Calculations on hexagonal ZrSiC2 (P63mc) with PET-OMAD-S (machine-learned potential) yield an average volume per atom of 13.2 Å^3/atom.
With PET-OMat-S (machine-learned potential), we obtain for TiTaRu2 (P4/mmm) an average volume per atom of 15.3 Å^3/atom.
Calculations on ScInAlN3 (Cm) (Cm order with 29% unlike pairs) with PET-MAD-S 1.6+D3(BJ) (machine-learned potential) yield an average volume per atom of 13.1 Å^3/atom.
With PBE, we obtain for tetragonal Sr2TiSnO6 (strontium titanium tin oxide) (I4/m) (at p = 6 GPa) an average volume per atom of 12.5 Å^3/atom.
With LDA, we obtain for hexagonal Sn2SbBr (P-6m2) an average volume per atom of 30.3 Å^3/atom.
With SevenNet-0+D3(BJ) (machine-learned potential), we obtain for trigonal In2Ga3AlP6 (indium gallium aluminum phosphide) (P3m1) an average volume per atom of 21.9 Å^3/atom.
With PBE, we obtain for In3GaAlSb5 (P1) (P1 order with 40% unlike pairs) an average volume per atom of 33.9 Å^3/atom.
With PET-OMat-S (machine-learned potential), we obtain for monoclinic In6As5Sb (Cm) an average volume per atom of 30.8 Å^3/atom.
Calculations on HfZrSi2O8 (Pmmm) with PBEsol yield an average volume per atom of 10.4 Å^3/atom.
Calculations on tetragonal Fe3Co3Zn2C2 (iron cobalt zinc carbide) (P4mm) ((001) plane strained biaxially by -1%) with SevenNet-l3i5 (machine-learned potential) yield an average volume per atom of 10.5 Å^3/atom.
With CHGNet 0.3.0 (machine-learned potential), we obtain for B2 ZrRu an average volume per atom of 17.6 Å^3/atom. Experimentally, it has a volume of 17.16 Å³/atom (diffraction).
With PET-OMat-S (machine-learned potential), we obtain for NiCuAl2 (P4/mmm) (+3% uniaxial strain along [001]) an average volume per atom of 12.6 Å^3/atom.
With r2SCAN, we obtain for cubic K2SnBr6 (Fm-3m) (at p = 2 GPa) an average volume per atom of 30.3 Å^3/atom.
With rev-vdW-DF2, we obtain for monoclinic Sn3MoSe6Te2 (Pm) an average volume per atom of 26.2 Å^3/atom.
Calculations on trigonal Zr2SSe3 (P3m1) with MACE-MPA-0+D3(BJ) (machine-learned potential) yield an average volume per atom of 24.0 Å^3/atom.
Calculations on K3ZnH5 (I4/mcm) (-1.5% biaxial strain in the (001) plane) with PBEsol yield an average volume per atom of 16.1 Å^3/atom. When unstrained K3ZnH5 (I4/mcm) is measured, the volume is 17.83 Å³/atom (diffraction).
With rev-vdW-DF2, we obtain for hexagonal V2WMoS8 (vanadium tungsten molybdenum sulfide) (P-6m2) ((0001) plane strained biaxially by -0.75%) an average volume per atom of 17.3 Å^3/atom.
Calculations on rhombohedral LuGa2AlO6 (lutetium gallium aluminum oxide) (R3) with PBE yield an average volume per atom of 10.5 Å^3/atom.
With r2SCAN, we obtain for α-Ta an average volume per atom of 18.1 Å^3/atom. As measured, it has a volume of 18.06 Å³/atom (diffraction).
Calculations on trigonal GaAl3B2N6 (P3m1) with PET-MAD-S 1.6 (machine-learned potential) yield an average volume per atom of 9.1 Å^3/atom.
Calculations on trigonal W2SSe3 (P3m1) with PBE+D3(BJ) yield an average volume per atom of 19.2 Å^3/atom.
With PBE, we obtain for willemite-II Si3N4 (I-43d) an average volume per atom of 9.8 Å^3/atom. As measured, Si3N4 (P63/m) has a volume of 10.40 Å³/atom (295 K, diffraction).
With Stillinger-Weber (force field), we obtain for 18R-ZnS (R3m) (uniaxial [0001] strain of -1%) an average volume per atom of 19.7 Å^3/atom. When unstrained ZnS (10-layer polytype, P63mc) is measured, the volume is 19.76 Å³/atom (diffraction).
With PBEsol, we obtain for Cu4In3AlO8 (P2/m) (at 6 GPa) an average volume per atom of 12.2 Å^3/atom.